Within DFT (r2SCAN), YCu2 [#191] is found to have a volume of 18 Å³ per atom. As measured, YCu2 (Imma) has a volume of 18.07 Å³/atom (diffraction).

Within r2SCAN+rVV10, CsSeS [#14] is found to have a volume of 34 Å³ per atom.

K3VSe4 [#62] was studied in r2SCAN+rVV10, where its volume equals 30 Å³ per atom.

Within hybrid DFT (HSE06), Sr3GeS4 [#31] is found to have a volume of 27 Å³ per atom.

Within r2SCAN+D4, FrLi2Al6Sb3Te6 [#115] is found to have a volume of 31 Å³ per atom.

Within DFT (r2SCAN), Ni3Pt13Cu2 [#162] is found to have a volume of 14 Å³ per atom.

MgCuGaSn3As6 [P3m1] was studied in r2SCAN+rVV10, where its volume equals 23 Å³ per atom.

Within r2SCAN+rVV10, ordered In0.75Ga0.25N [#121] is found to have a volume of 14 Å³ per atom.